Within r²SCAN, Cr2Cu2SbS6 in #12 (magnetic ordering: 120° spiral) is found to have a calculated band-gap energy of 0.00 eV.
Within r²SCAN, FeCoPCl in Pmm2 is found to have a calculated band-gap energy of 0.00 eV.
Sn2Pb2SSe3 in #156 (at 4.5 GPa) was studied in GW (G0W0 from HSE06), where its calculated band-gap energy equals 0.79 eV.
Hg2Zn5Se2Te5 in #160 was studied in HSE06, where its calculated band-gap energy equals 0.44 eV.
Within TASK, Ca2USb2O10 in #12 is found to have a calculated band-gap energy of 2.81 eV.
Au6Sn2Bi3Sb in #38 (-1.6% uniaxial deformation along [001]) was studied in vdW-DF2, where its calculated band-gap energy equals 0.00 eV.
Ba6NiAu in #163 (+1.5% shear deformation between [1-100] and [0001]) was studied in HSE06, where its calculated band-gap energy equals 0.00 eV.
Within DSH, C2Br6Zn in #14 (at 2 GPa) is found to have a calculated band-gap energy of 4.49 eV.
GaAlSbAs in #25 was studied in PBEsol+D3(BJ), where its calculated band-gap energy equals 0.21 eV.
In the lab, unstrained SrLaCuS3 (alloy, Pnma) shows a band gap of 1.86 eV (diffuse reflectance). SrLaCuS3 in Cmcm (-0.8% uniaxial strain along [010]) was studied in HSE06, where its calculated band-gap energy equals 2.34 eV.
Zr2TiCo2Si3 in #36 (biaxial ε_∥ = +2%, (001) plane) was studied in WC, where its calculated band-gap energy equals 0.00 eV.
Within HSE06, In3Al2As2Sb3 in #8 (biaxial ε_∥ = -1%, (001) plane) is found to have a calculated band-gap energy of 0.83 eV.
Within HSE06, Cd2SnSe3S in #8 (+1.2% uniaxial deformation along [001]) is found to have a calculated band-gap energy of 2.17 eV.
Within LC-ωPBE, HfZr2S5Te in #1 ((001) plane strained biaxially by +2%, remaining dimensions unchanged) is found to have a calculated band-gap energy of 6.21 eV.
Ta11W in Cmmm (+3% biaxial strain in the (001) plane) was studied in r²SCAN, where its calculated band-gap energy equals 0.00 eV.
Within PBEsol, CuInSn in #99 is found to have a calculated band-gap energy of 0.00 eV.